At the LDA level, bcc Ta shows a volume of 17.2 Å³/atom. Experimentally, Ta (Im-3m) has a volume of 18.06 Å³/atom (diffraction).

According to BEEF-vdW, ε-Cu3Sn (space group Cmcm) has a volume of 15.0 Å³/atom. Experimentally, it has a volume of 14.27 Å³/atom (293 K, diffraction).

At the r2SCAN+D3 level, spinel HgCr2S4 (remark: D3 may have made this false) shows a volume of 19.1 Å³/atom.

According to r2SCANh, SrTa2O6 (space group Pnma) has a volume of 13.1 Å³/atom. Measurements on it find a volume of 13.12 Å³/atom (diffraction).

According to LDA, columbite CaNb2O6 has a volume of 12.0 Å³/atom. Experimentally, CaNb2O6 (Pbcn) has a volume of 12.41 Å³/atom (diffraction).

At the HSE level, Zn2SiO4-I shows a volume of 12.6 Å³/atom. In the lab, it shows a volume of 12.52 Å³/atom (diffraction).

According to BLYP, Cs2HgCl4 (space group Pnma) has a volume of 43.4 Å³/atom. In experiments on it, the volume is 35.38 Å³/atom (diffraction).

At the PET-OMATPES (a learned potential that was trained on r2SCAN), at its own relaxed structure and not DFT's level, ilmenite FeTiO3 (space group R-3) shows a volume of 10.3 Å³/atom. Experiment gives FeTiO3 (R-3) a volume of 10.53 Å³/atom (diffraction).

According to PBE+D3, ScMn2 Laves phase has a volume of 13.6 Å³/atom.

According to r2SCAN+rVV10, WCl4 (space group C2/m) has a volume of 23.0 Å³/atom.

According to LDA, δ-Y2S3 has a volume of 22.4 Å³/atom. In experiments on it, the volume is 23.57 Å³/atom (293 K, diffraction).

At the RPBE level, 1T-ZrS2 (remark: it relaxed far from the starting structure) shows a volume of 30.7 Å³/atom.